Simulation summary

[HSEsol] orthorhombic Zr2CrMnCo2 [Cmcm, #63]: theoretical band gap = 0.00 eV
[r2SCAN+rVV10] rhombohedral GeBi2Te4 [R-3m, #166], uniaxially strained by -1.2% along [11-20]: mean strain normal to the load axis = 0.381 %
[r2SCAN meta-GGA] ZrTa3CrN5 [R3m]: theoretical band gap = 0.00 eV
[HSE06 hybrid DFT] tetragonal LiCdBN2 [I-4m2, #119], using the LiMgBN2 cell parameters: mean nearest-neighbor separation = 1.621 Å, mean distance between the cadmium site and the 4 closest atoms = 2.092 Å
[r2SCAN+D3(BJ)] monoclinic CF2OS [P21/c, #14], -2.25% (010) biaxial strain (remark: doubtful): hole effective mass m_h* harmonically averaged over directions = 3.299 m0
[HSE06 hybrid DFT] rhombohedral LuCuO2 [R-3m, #166]: electron band mass = 0.66 m0
[DFT (PBEsol)] tetragonal Sc3Cu4 [I4/mmm, #139], +1.6% (001) biaxial strain: magnetic moment per atom = 0.10 μ_B/atom
[r2SCAN meta-GGA] Ti3Nb3Ge4 [Amm2], -1% biaxial strain in the (001) plane: largest Nb–ligand distance in the first coordination shell = 2.736 Å, ε_⊥ (normal to the (001) plane) = 0.714 %
[HSE06 hybrid DFT] rhombohedral MgSn2P2 [R-3m, #166]: frequency of the lowest Γ-point optical mode (negative values denote imaginary frequencies) = 73.93 cm-1
[r2SCAN+D3(BJ)] trigonal VTiMoS6 [P3m1, #156], using the WTiMoS6 cell parameters: mean nearest-neighbor separation = 2.393 Å, mean distance between the vanadium site and the 6 closest atoms = 2.367 Å
[PET-OMat-S (machine-learned potential)] orthorhombic Cd4Zn4Se7Te [Pmm2, #25]: atomic volume = 27.4 A^3/atom
[optB88-vdW] La3Ir7Pd2 [R-3m]: average DOS within approximately ±0.4 eV of the Fermi level = 0.821 states/eV per atom
[TPSS] YPd2 [Fd-3m]: ΔE_f = -0.79 eV per atom
[HSE06 hybrid DFT] MoCo2Cu [I4/mmm]: ΔE_f = 0.52 eV per atom
[r2SCAN meta-GGA] monoclinic NbMo [C2/m, #12]: mean distance between the niobium site and the 14 closest atoms = 2.977 Å
[DFT (PBEsol)] rhombohedral In5B3As5Sb3 [R3m, #160]: atomic volume = 24.5 A^3/atom
[BEEF-vdW] PbSnSe2 [P-1]: theoretical band gap = 0.66 eV
[DFT-LDA] monoclinic YNaPb2S4 [P2/m, #10]: hole effective mass m_h* harmonically averaged over directions = 0.386 m0
[HSE06 hybrid DFT] trigonal MgZnO2 [P3m1, #156], uniaxially strained by +1.5% along [11-20]: theoretical band gap = 3.48 eV [measured: Mg0.5Zn0.5O (alloy): band gap = 4.5 eV (film)]
[r2SCAN meta-GGA] monoclinic HfTi3Si2Ge2 [Pm, #6], +1.5% axial strain along [001] at fixed cross-section: mean nearest-neighbor separation = 2.553 Å, smallest first-neighbour distance of silicon = 2.409 Å, largest Si–ligand distance in the first coordination shell = 2.804 Å
[optB88-vdW] orthorhombic GeClI [Pnma, #62], using the SnClI cell parameters: theoretical band gap = 1.93 eV
[MACE-MPA-0 (machine-learned potential)] CoTiF6 [Fm-3m]: Hill shear modulus = 28.48 GPa, E_Hill = 76.60 GPa, elastic constant C11 = 174.7 GPa, elastic constant C12 = 35.97 GPa, elastic constant C44 = 14.13 GPa, isotropic Poisson ratio (VRH) = 0.345
[DFT (PBEsol)] cubic Mn4Co8SnPb3 [Pm-3m, #221], uniaxially strained by -0.8% along [001]: magnetic moment per atom = 1.27 μ_B/atom
[TASK] monoclinic HfZrO4 [Pm, #6]: theoretical lowest direct band-gap energy E_dir = 5.142 eV
[DFT (PBEsol)] RuW3Ni2Ag2Al8 [Fmmm]: ΔE_f = -0.17 eV per atom
[r2SCAN meta-GGA] rhombohedral RuGaH6 [R-3, #148]: magnetic moment per atom = 0.12 μ_B/atom
[r2SCAN meta-GGA] SrY3Mg4 [P4/mmm]: atomic volume = 29.7 A^3/atom
[r2SCAN meta-GGA] cubic LuCu7O12 [Im-3, #204]: ΔE_f = -1.02 eV per atom
[MACE-MPA-0 (machine-learned potential)] monoclinic SrZrFe4Ge4 [C2/m, #12] (remark: doubtful: it relaxed to a cell whose proportions differ from the given one's by over 8%): atomic volume = 16.4 A^3/atom
[HSE06 hybrid DFT] RbPH [P1]: theoretical lowest direct band-gap energy E_dir = 2.822 eV, Hill shear modulus = 4.36 GPa, E_Hill = 11.53 GPa, isotropic Poisson ratio (VRH) = 0.322, polycrystalline longitudinal sound velocity = 2.733 km/s, transverse acoustic velocity v_T in polycrystalline form = 1.400 km/s
[MACE-MPA-0 (machine-learned potential)] marcasite FeTe2: atomic volume = 20.6 A^3/atom [measured: volume = 21.44 Å³/atom (diffraction)]
[mBEEF] tetragonal RuFe2ZnC [P4/mmm, #123]: average DOS within approximately ±0.2 eV of the Fermi level = 0.609 states/eV per atom, electron spin polarization in an energy window around E_F = -54.90 %, maximum spin magnetic moment on a single atom = 2.312 μ_B